Calculated properties

1. orthorhombic perovskite NaMgF3 (001) surface, 10.7 Å thick film: HSE06@PBE calculated minimum vertical band gap 8.133 eV
2. CaMgSi in Pnma: HSE calculated minimum vertical band gap 0.283 eV; vs experiment: band gap 0.26 eV (photoemission)
3. rock salt NaH (110) surface, 6.8 Å thick film: PBE0@PBE calculated minimum vertical band gap 5.133 eV
4. Sc2AlN3, (10-10) slab, t_film ≈ 8 Å, surface ∥ parent {211}_cubic, outermost Sc → Ga: HSE calculated minimum vertical band gap 0.972 eV
5. Be3CdS3Se (11-20) surface in R3m, 5.4 Å thick film: HSE03 calculated minimum vertical band gap 2.499 eV
6. galena (PbS), (110) slab, 8.5 Å thick film: HSE calculated minimum vertical band gap 2.139 eV; vs experiment: bulk PbS (rocksalt, Fm-3m): smallest direct gap 0.41 eV (300 K, direct)
7. HfPtS4 in P2/m, ultrathin sheet, thickness of 3 layers: HSE06@PBE calculated minimum vertical band gap 1.923 eV
8. InGa3P2As2 (010) surface in Cm, 10.0 Å thick film: HSE06@PBE calculated minimum vertical band gap 1.792 eV
9. SiS2, (110) slab, ca. 14 Å thick, outermost sulfur exchanged for tellurium: HSE calculated minimum vertical band gap 2.541 eV
10. SnGeBi4Te8 in C2/m, ultrathin sheet, 1 monolayer: vdW-DF-C09 calculated minimum vertical band gap 1.014 eV
11. tetragonal AgGaS2: LDA calculated minimum vertical band gap 0.877 eV; vs experiment: band gap 2.7 eV (chalcopyrite, 298 K)
12. SrMg2FeH8 in P-3m1: HSE calculated minimum vertical band gap 3.949 eV
13. beta-Ga2O3: optB88-vdW calculated minimum vertical band gap 2.227 eV; vs experiment: smallest direct gap 4.9 eV (β, ARPES)
14. Ag4GeCS6 (010) surface in Cm, 17.7 Å thick film: HSE calculated minimum vertical band gap 1.661 eV
15. ZrTiO4, (001) film, about 8 Å thick ({001} on the underlying tetragonal axes): HSE calculated minimum vertical band gap 3.952 eV
16. SnO2 (10-10) surface in P3_121, 10.6 Å thick film: PBE0@PBE calculated minimum vertical band gap 3.573 eV; vs experiment: SnO2 (P42/mnm): band gap 3.6 eV (n-type)